First-principles data

Calculations on LiMnAsO4 (space group I-4) (+1.6% uniaxial strain along [001]) with mBJ yield a net moment of 0.71 μB per atom.
Calculations on Li3Fe3OF7 (space group Cc) with PBE+U yield a net moment of 0.00 μB per atom.
With GGA-PBEsol, we obtain for NiAs-type FeTe ([0001] axis strained uniaxially by +1%) a net moment of 0.74 μB per atom.
With r2SCAN meta-GGA, we obtain for CuCrSiO4 (space group Pnma) a net moment of 0.43 μB per atom.
Calculations on TiMoCo4 (space group F-43m) with GGA-PBE yield a net moment of 0.20 μB per atom.
Calculations on Co (space group I4/mmm) with r2SCAN+rVV10 (remark: doubtful: it relaxed to a cell whose proportions differ from the given one's by over 8%) yield a net moment of 1.93 μB per atom. In the lab, Co (P63/mmc) shows a saturation moment per atom of 1.7 μB (bulk).
Calculations on Cu2CdSnO4 (space group P-3m1) (+0.75% isotropic strain within the (0001) plane) with HSE06 hybrid DFT yield a net moment of 0.07 μB per atom.
With HSE06 hybrid DFT, we obtain for WVO4 (space group Cmmm) (spin-polarized, FM) a net moment of 0.36 μB per atom.
With WC, we obtain for La2FeScO6 (space group R-3) ([0001] axis strained uniaxially by +3%) a net moment of 0.50 μB per atom.
Calculations on C14 HfFe2 (space group P63/mmc) (at p = 10 GPa) with LDA (VWN) yield a net moment of 0.72 μB per atom. When HfFe2 (Fd-3m) at ambient pressure is measured, the net moment is 1.12 μB/atom (at 4.2 K).
Calculations on RuCo3Si4 (space group R3) with optB88-vdW yield a net moment of 0.00 μB per atom.
Calculations on FeMoPBi (space group P3m1) (applied [0001]–[1-100] shear of +2.25%) with DFT-LDA yield a net moment of 0.00 μB per atom.
Calculations on MgCoO2 (space group P4/mmm) with GGA-PBEsol yield a net moment of 0.38 μB per atom.
Calculations on NaLiMn2O4 (space group Pmm2) with GGA-PBE yield a net moment of 1.00 μB per atom.
With DFT-LDA, we obtain for Fe6GaAs (space group P-6m2) (spin-polarized, FM) a net moment of 1.54 μB per atom.
Calculations on Cr3Fe3Ni2C2 (space group P-4m2) with DFT-LDA yield a net moment of 0.51 μB per atom.
With GGA-PBE, we obtain for Fe3CoNi2 (space group P4/mmm) (+1% biaxial strain in the (001) plane) a net moment of 1.78 μB per atom.
Calculations on CoAl (space group Cm) with DFT-LDA yield a net moment of 0.01 μB per atom.
With PBE+U, we obtain for Na2Mn3AsO8 (space group R-3m) a net moment of 0.00 μB per atom.
Calculations on Mn2BiAs (space group P-6m2) with RPBE yield a net moment of 1.73 μB per atom.
With PBE+U, we obtain for RbYCrO4 (space group P4/nmm) a net moment of 0.00 μB per atom.
With PBE+U, we obtain for NiZn3Ge2O8 (space group Pmc21) a net moment of 0.14 μB per atom.
Calculations on CuNiF3 (space group R-3c) with PBE+U yield a net moment of 0.00 μB per atom.
Calculations on MoVS4 (space group P-6m2) with optB88-vdW yield a net moment of 0.12 μB per atom.